Computed values

Crystal, Space group, System, Method, Remark, Result, measured
tetragonal ZnTa2O6, P42/mnm, -, HSE06@PBE, -, calculated smallest direct gap 4.707 eV, ZnTa2O6 (Pbcn): band gap 4.36 eV
hexagonal TaAl, P-6m2, -, LAK, -, formation energy -0.26 eV per atom, TaAl (phase not stated): formation enthalpy -19.2 kcal/mol (298 K)
monoclinic Ge4S2SeTe, Pm, -, rev-vdW-DF2, -, formation energy -0.25 eV per atom, -
orthorhombic Hg2SnSe2Te, Imm2, same cell size and shape as Pb2SnSe2Te, DFT-PBE, -, density of states within about 0.2 eV of the Fermi level 0.357 states/eV per atom, -
monoclinic Sn6CSi3, Cm, -, DFT-r2SCAN, -, volume 25.7 Å³ per atom, -
monoclinic Hf3PtSi4, Pm, -, DFT-PBE, -, density of states within about 0.2 eV of the Fermi level 0.343 states/eV per atom, -
VMoN2, P-6m2, +1% biaxial strain in the (0001) plane, DFT-PBE, -, "density of states within about 0.2 eV of the Fermi level 0.575 states/eV per atom; energy relative to the unstrained cell 3.622 meV/atom; mean in-plane stress, positive in tension 6.329 GPa", -
trigonal ordered Sc0.5In0.5N, P3m1, "biaxial ε∥ = -1%, (0001) plane", DFT-r2SCAN, -, static dielectric constant 12.0, -
rhombohedral Ba2N, R-3m, -, DFT-PBE, -, "density of states within about 0.2 eV of the Fermi level 0.613 states/eV per atom; mean Fermi velocity 2.806 10⁵ m/s; Drude plasma energy (mean over directions) 2.076 eV; Drude plasma energy (in the basal plane) 2.477 eV; Drude plasma energy (along c) 0.814 eV; resistivity times mean free path, ρλ (mean over directions) 34.38 10⁻¹⁶ Ω m²", -
GaP, -, -, PET-OMat-S (machine-learned potential), without LO-TO splitting, highest zone-center phonon frequency 346 cm⁻¹, "highest zone-centre phonon 366 cm⁻¹ (300 K, infrared reflectivity)"
orthorhombic SrPbZr2O6, Pmm2, -, DFT-PBE, doubtful, hole mass (harmonic mean over directions) 1.924 m_e, -
monoclinic Pb3Se2Te, C2/c, "(100) biaxial strain, ε∥ = -2.4%, ε⊥ = 0", DFT-PBEsol, -, calculated smallest direct gap 0.417 eV, -